DFT results

Crystal & Space group & System & Functional & Volume [Å³/atom] & experiment \\
\hline
zincblende CdS & F-43m, cubic & -3% uniaxial strain along [001] & r2SCAN & 25.3 & unstrained CdS (F-43m): volume = 24.81 Å³/atom (diffraction) \\
SrC2-II & C2/c, monoclinic & - & LDA & 18.0 & volume = 19.25 Å³/atom (diffraction) \\